DFT results

1. TeSe$_3$O [P1], -1% biaxial strain in the (010) plane: HSE lowest zone-center optical phonon frequency (negative if imaginary) 32.35 cm-1
2. ScCuSnS$_3$ [Ama2]: r²SCANh+SOC theoretical energy band gap 1.45 eV
3. TaCr$_2$S$_6$ [C2/m]: GGA-PBEsol net magnetic moment μ 0.56 μ_B/atom
4. FeO [Cmc2$_1$], on the lattice of CoO: HSE (remark: doubtful) theoretical energy band gap 1.09 eV
5. CaGe2Al2 [P4/nmm]: r²SCAN+SOC formation energy from the elements -0.27 eV per atom
6. Ag$_4$Li$_2$InGa [P4/mmm]: PET-OMat-S (machine-learned potential) formation energy from the elements -0.24 eV per atom
7. massicot (PbO), +1% biaxial strain in the (100) plane, other dimensions held: LDA (VWN) theoretical energy band gap 2.03 eV [experimental value: unstrained PbO (massicot, Pbcm): band gap 2.8 eV]
8. ZrRhCuSn [F$\bar{4}$3m]: HSE (remark: doubtful) theoretical E$_g$^dir 1.517 eV
9. ZnAlSbTe [R3m], +2% uniaxial strain along [1-100], other dimensions held: GGA-PBEsol (remark: without LO-TO splitting) top zone-centre optical mode 311 cm-1
10. Ta$_2$PtPd [Amm2]: GGA-PBEsol (remark: without LO-TO splitting) top zone-centre optical mode 217 cm-1
11. HfNbGe2 [Imm2]: HSE mean density of states in a window of roughly ±0.2 eV centred on E$_F$ 0.485 states/eV per atom, average Fermi velocity 3.489 10⁵ m/s
12. wurtzite Si$_{0.5}$Ge$_{0.5}$ [P6$_3$mc], -1.2% biaxial strain in the (0001) plane: r²SCAN strain perpendicular to the (0001) plane 0.323 %
13. MgPt$_2$Ni [Cmmm]: mBEEF formation energy from the elements -0.56 eV per atom
14. Ag2ScBSe4 [I-4]: r²SCAN formation energy from the elements -0.62 eV per atom
15. SrMgSbH [P3m1]: HSE average electron effective mass 0.27 m_e
16. KRb2F3 [I4/mmm]: HSE mean atomic volume 29.8 Å^3/atom
17. In$_4$Ga$_2$P$_3$As$_3$ [P3m1], at 3 GPa: r²SCAN lowest zone-center optical phonon frequency (negative if imaginary) 30.97 cm-1
18. RhCu$_2$In [Cmmm]: optPBE-vdW mean atomic volume 14.9 Å^3/atom
19. RuRh$_3$ [P$\bar{6}$m2]: BEEF-vdW formation energy from the elements 0.02 eV per atom
20. wurtzite MgSe [P6$_3$mc], -2.4% biaxial strain in the (10-10) plane: DFT-LDA elastic strain energy 5.826 meV/atom, average in-plane stress (σ$_{xx}$ + σ$_{yy}$)/2 (tensile > 0) -1.489 GPa
21. AuCuSc2O4 [P-6m2], at 4 GPa: HSE lowest zone-center optical phonon frequency (negative if imaginary) 46.70 cm-1
22. Cs$_2$CuInCl$_6$ [Fm$\bar{3}$m]: WC theoretical energy band gap 0.00 eV
23. CaF2-type NiSi$_2$, -1% biaxial strain in the (001) plane: r²SCAN mean atomic volume 12.9 Å^3/atom [experimental value: unstrained NiSi2 (Fm-3m): volume 13.17 Å³/atom (diffraction)]
24. Ta$_2$NbAsP$_2$ [Amm2]: mBEEF (remark: doubtful: it includes the strain energy of another functional's geometry) formation energy from the elements -0.80 eV per atom
25. Sn$_7$STe$_6$ [R$\bar{3}$m]: r²SCAN density ρ 6.218 g/cm^3, average nearest-neighbor distance 3.129 Å, lattice parameter a 4.452 Å, unit-cell parameter c 76.01 Å, Sn-site bond length averaged over the 6 nearest neighbours 3.146 Å
26. W$_2$CoCu [Pmm2]: GGA-PBEsol mean atomic volume 13.1 Å^3/atom
27. Zr$_3$IrRhNiAl$_3$ [P$\bar{6}$]: GGA-PBEsol lowest zone-center optical phonon frequency (negative if imaginary) 123.5 cm-1, e-ph resistivity at 300 K (I ∥ ab) 178.9 μΩ-cm, 300 K lattice-scattering resistivity along c 20.75 μΩ-cm, λ$_e$-ph 0.436, electronic mean free path at T = 300 K 4.206 nm
28. Sr$_2$AuNi$_2$ [Immm]: DFT-LDA mean density of states in a window of roughly ±0.2 eV centred on E$_F$ 0.548 states/eV per atom
29. MgYLa$_2$O [P4/mmm]: r²SCAN mean atomic volume 25.6 Å^3/atom
30. TaNbRu3 [Cmcm]: PET-OMat-S (machine-learned potential) polycrystalline shear wave velocity 2.389 km s⁻¹, Debye temperature from elastic wave velocities 318.3 K
31. CsNaPH [P3m1]: PBEsol+D4 (remark: without LO-TO splitting) top zone-centre optical mode 2154 cm-1
32. Zn$_3$WN$_4$ [I$\bar{4}$2m]: HSE theoretical E$_g$^dir 3.480 eV